First-principles data

1. monoclinic WTi₂VO₈ [Pm, monoclinic]: LDA+U theoretical band gap 0.00 eV
2. GaZnInO4 [R3m]: DFT-PBEsol (remark: doubtful) hole effective mass (harmonic mean over directions) 1.019 m0
3. tetragonal KYZr₂O₆ [P4/mmm, tetragonal], lattice fixed to that of KLaZr₂O₆: SCAN (remark: doubtful) hole effective mass (harmonic mean over directions) 1.362 m0
4. tetragonal LuBi₂O₄Cl [P4/mmm, tetragonal]: DFT-PBEsol bulk modulus B_0 79 GPa
5. CoNiCu [C2], -1.5% biaxial strain in the (010) plane: AM05 total magnetic moment per atom 0.71 μB per atom
6. rhombohedral Ga₇P₂As₅ [R3m, rhombohedral]: DFT-PBE hole effective mass (harmonic mean over directions) 0.080 m0
7. SrTiO3 [R3m], on the lattice of BaTiO3: DFT-PBEsol ε_s 66.9; vs lab value: unstrained SrTiO3 (Pm-3m): static permittivity 300 (microwave)
8. 2H-NbS₂ [P6₃/mmc, hexagonal], pressure: 8 GPa: PBE+D3(BJ) (V − V_0)/V_0 -10.15 %
9. MoSSe, sheet: DFT (LDA) (remark: doubtful) valence band maximum below the vacuum level 5.53 eV
10. C54 TiSi₂ [Fddd, orthorhombic], biaxially strained by -1.2% in the (001) plane: DFT-PBE lattice parameter a 4.746 angstrom, b-axis length 8.166 angstrom, unit cell dimension c 8.598 angstrom, calculated density 4.148 g/cm3, ⟨d_NN⟩ 2.539 angstrom, shortest Ti–X distance (X in the first shell) 2.557 angstrom; vs lab value: TiSi2 (Fddd): a = 4.8, b = 8.268, c = 8.552 Å (diffraction, on the paper's own axes); unstrained TiSi2 (Fddd): density 4.07 g/cm³
11. rhombohedral TiMoCo₃Al₃ [R-3m, rhombohedral]: DFT-PBEsol formation energy -0.23 eV/atom
12. hexagonal PbS [P6₃/mmc, hexagonal], atoms initially in the NiAs-type arrangement: DFT (LDA) bulk modulus B_0 62 GPa; vs lab value: PbS (Fm-3m): bulk modulus 52 GPa